We ran GGA-PBEsol on monoclinic Ga5P2As3 [C2, No. 5] and found that its atomic volume is 21.6 A^3/atom. When Ga5N3As2 [R3m] (+1% biaxial strain in the (10-10) plane) is calculated with CHGNet 0.3.0 (machine-learned potential) (remark: without LO-TO splitting), the highest phonon wavenumber at q = 0 (without LO–TO splitting) is 514 cm-1. When tetragonal Au4Li [I4/mmm, No. 139] (constrained to the Au4Cu lattice) is calculated with r²SCAN, the ρ0λ along c is 10.99 10⁻¹⁶ Ω m². We ran PBEsol+D3 on orthorhombic AlInGa4P2As4 [C222, No. 21] and found that its atomic volume is 22.7 A^3/atom. We ran RPA@r2SCAN on tetragonal B5N4As [I-4, No. 82] and found that its formation energy is -0.56 eV per atom. When Au4In7Pd [P-43m] is calculated with r²SCAN (remark: without LO-TO splitting), the highest phonon wavenumber at q = 0 (without LO–TO splitting) is 157 cm-1. When hexagonal TiAlC2 [P-6m2, No. 187] is calculated with GGA-PBEsol, the B0 is 182 GPa. We ran r²SCAN on trigonal Cd2SrO3 [P-3m1, No. 164] and found that its atomic volume is 14.4 A^3/atom. We ran GGA-PBEsol on hexagonal VCuSe2 [P63mc, No. 186] and found that its formation energy is -0.48 eV per atom. We ran PET-OMat-S (machine-learned potential) on Hg2Cd3S4Se [R3m] (on the lattice of Hg2Zn3S4Se) (remark: without LO-TO splitting) and found that its highest phonon wavenumber at q = 0 (without LO–TO splitting) is 344 cm-1. We ran r²SCAN on rhombohedral BaB2PbO6 [R-3, No. 148] and found that its hole effective mass (harmonic mean over directions) is 2.774 m_e. When Hg6S5Se [C2/m] is calculated with SevenNet-l3i5 (machine-learned potential), the lowest optical phonon frequency at Γ (imaginary shown as negative) is -105.0 cm-1. When tetragonal Ti2Pt2Ni2InAl [P-4m2, No. 115] (pressure: 9 GPa) is calculated with GGA-PBEsol, the calculated band gap is 0.00 eV. We ran r²SCAN on Y2C3N6 [C2/m] and found that its atomic volume is 12.7 A^3/atom. When tetragonal WMoVCrC2 [P4mm, No. 99] is calculated with vdW-DF3-opt1, the atomic volume is 11.0 A^3/atom. When hexagonal La2Cu2GeAl [P-6m2, No. 187] is calculated with r²SCAN, the ρ0λ along c is 59.69 10⁻¹⁶ Ω m². When RbAlPH [P63mc] is calculated with PET-OMat-S (machine-learned potential), the atomic volume is 22.1 A^3/atom. When orthorhombic Ba3SnS4 [Pmm2, No. 25] (pressure: 4 GPa) is calculated with r²SCAN, the static dielectric constant ε0 is 16.4. When monoclinic SiSSe [C2/m, No. 12] (pressure: 2 GPa) is calculated with rVV10, the atomic volume is 23.9 A^3/atom. When Na3VS2Se2 [Fmm2] is calculated with PET-OMAD-S (machine-learned potential), the lowest optical phonon frequency at Γ (imaginary shown as negative) is 71.48 cm-1. We ran r²SCAN on monoclinic RuAsTe [P21/c, No. 14] ([100], [010] shear strain component = +5.4%) and found that its lowest optical phonon frequency at Γ (imaginary shown as negative) is 100.2 cm-1. We ran MACE-MPA-0 (machine-learned potential) on tetragonal Ti2MoPd [P4/mmm, No. 123] and found that its formation energy is -0.43 eV per atom. When CaLaPt4 [F-43m] is calculated with r²SCAN, the electron-phonon coupling strength λ is 0.539 and the electron mean free path (EMFP) at room temperature is 4.049 nm. When orthorhombic TiNiGe [Pnma, No. 62] (+1% [010] uniaxial strain) is calculated with MACE-MPA-0 (machine-learned potential), the strain energy is 0.596 meV/atom and the applied uniaxial stress (σ > 0 for tension) is 1.345 GPa. When CoPt3Al4 [R3] (at 4.5 GPa) is calculated with EAM (force field), the atomic volume is 14.4 A^3/atom. We ran HSE on monoclinic SrO2 [C2/c, No. 15] and found that its atomic volume is 15.1 A^3/atom. Measurements on SrO2 (I4/mmm) find a volume of 13.76 Å³/atom (diffraction). When monoclinic CsAlS2 [C2/c, No. 15] (uniaxial ε_[010] = +2.4%, ε⊥ = 0) is calculated with HSE, the calculated band gap is 4.34 eV. When AlTaO4 [C2/c] is calculated with HSE, the calculated direct gap Eg,dir is 5.049 eV. When LaSe2 [Immm] (+2.25% biaxial strain in the (010) plane) is calculated with optB88-vdW, the strain energy is 6.927 meV/atom and the half-trace of the in-plane stress tensor (compression negative) is 1.652 GPa. We ran GGA-PBEsol on orthorhombic LaYAg2 [Amm2, No. 38] and found that its formation energy is -0.26 eV per atom. When tetragonal ScNi2Si2 [I4/mmm, No. 139] is calculated with GGA-PBEsol (remark: without LO-TO splitting), the highest phonon wavenumber at q = 0 (without LO–TO splitting) is 474 cm-1. When monoclinic RhAl3 [C2/c, No. 15] is calculated with PET-OMAD-S (machine-learned potential), the formation energy is -0.55 eV per atom.